Compound; Symmetry; System; Theory; Remark; Calculated band-gap energy [eV]; experiment
ordered Sn0.5Si0.5O2; C2; -; PBE+D3; -; 2.94; -
Li5AgO2S; P4/mmm; +0.75% uniaxial strain along [100]; optB88-vdW; -; 2.41; -
Co5PdNi4; P3m1; -2.25% biaxial strain in the (0001) plane; PBEsol; -; 0.00; -
ScGe2SbTe5; P3m1; +1.5% shear strain between [11-20] and [0001]; PBE; -; 0.40; -
WSSe; Pm; -3.6% biaxial strain in the (001) plane; PBE+rVV10L; -; 0.91; WSSe (P3m1): optical gap 1.84 eV (film, 1 layer, photoluminescence band centre)
BaSrNiWO6; F-43m; -; HSE06; -; 4.12; -
Sr2TiSnO6; Fm-3m; on the lattice of Ba2TiSnO6; HSE06; -; 4.51; -
HfTa3C4; Pm-3m; on the lattice of Ta3NbC4; PBE; -; 0.00; -
ordered Cs0.5K0.5Br0.5I0.5; P4mm; +2% biaxial strain in the (100) plane; GW (G0W0 from PBE); -; 6.15; -
B3 ZnO; -; at 3 GPa; PBE0@PBE; -; 3.09; ZnO (zinc blende, F-43m) at ambient pressure: band gap 3.27 eV
ordered Ge1.5Si1.5N4; Cc; -; r²SCAN; -; 3.90; -
Al3P2Sb; P3m1; -; PBE; -; 0.38; -
ordered Rb0.5Na0.5LiO; Pmn2_1; +1.2% uniaxial strain along [001]; r²SCAN; -; 2.07; -
pyrargyrite (Ag3SbS3); -; -0.8% biaxial strain in the (0001) plane; PW91; -; 0.46; unstrained Ag3SbS3 (pyrargyrite, R3c): band gap 1.84 eV (powder, diffuse reflectance spectroscopy)
TiMo3Se8; P-6m2; -; HSE06; doubtful: the gap is so narrow that the bands may be crossed or inverted; 0.11; -
Li8SnO6; R-3; +2% biaxial strain in the (10-10) plane; HSE06@PBE; -; 5.49; -
BaSrHf2O6; P4/mmm; on the lattice of BaSrTi2O6; PBE; -; 3.86; -
BAlP2; P3m1; -; GW (G0W0 from PBE); -; 1.08; -
CsBiO2; C2/c; -; HSE06; -; 3.36; -
BaSrBi; Imm2; -3.6% biaxial strain in the (100) plane, other dimensions held; AM05; -; 0.00; -
ordered In0.5Ga0.5N; P3m1; -3% biaxial strain in the (11-20) plane; AM05; -; 0.41; In0.5Ga0.5N (alloy, wurtzite, P63mc): band gap 1.75 eV (film, 295 K, optical absorption)
Mo3IrCuAl3; P3m1; +2% biaxial strain in the (0001) plane; PBEsol; -; 0.00; -
NiAs-type CrSb; -; at 2.5 GPa; LDA; -; 0.00; CrSb (P63/mmc) at ambient pressure: band gap 0 eV (a metal, no gap)
rutile TiO2; P42/mnm; -; HSEsol; -; 3.36; band gap 3.0 eV (rutile, direct)
Mg4SnSiO8; P3m1; +1% uniaxial strain along [0001]; HSE06@PBE; -; 4.68; -
TaMoSTe3; P3m1; +2.25% shear strain between [1-100] and [0001]; r2SCAN+rVV10; -; 0.00; -
Cu2CdWO4; I4mm; at 16 GPa; PBEsol; doubtful; 0.72; -
GeCSi10; Cm; +3.38% shear strain between [010] and [001]; GFN1-xTB (tight binding); -; 0.15; -
ordered Hf0.2Ti0.8N; R-3m; +2% biaxial strain in the (0001) plane, other dimensions held; PBE; -; 0.00; -
HfTe2; P-3m1; +2.4% uniaxial strain along [0001], other dimensions held; r²SCAN; -; 0.00; -
ordered Hf0.5Zr0.5O2; P-4m2; -1% biaxial strain in the (001) plane; GW (G0W0 from PBE); -; 6.00; -
ZrFe6Si6; Cmmm; +0.75% uniaxial strain along [1-100]; r²SCAN; -; 0.00; -